{"formula": "Al2PCl", "sg": "Pmn2_1", "xc": "PBE+D3(BJ)", "atomic volume [A^3/atom]": 24.3}
{"formula": "Ge2N2O", "sg": "Cc", "xc": "SevenNet-0 (machine-learned potential)", "atomic volume [A^3/atom]": 13.7, "measured": "Ge2N2O (Cmc21): volume = 13.68 Å³/atom (diffraction)"}
{"formula": "InGa2PAs2", "sg": "I-4m2", "xc": "PBEsol", "atomic volume [A^3/atom]": 23.5}
{"formula": "PtNiGe2", "sg": "P21/m", "xc": "SevenNet-0 (machine-learned potential)", "atomic volume [A^3/atom]": 15.2}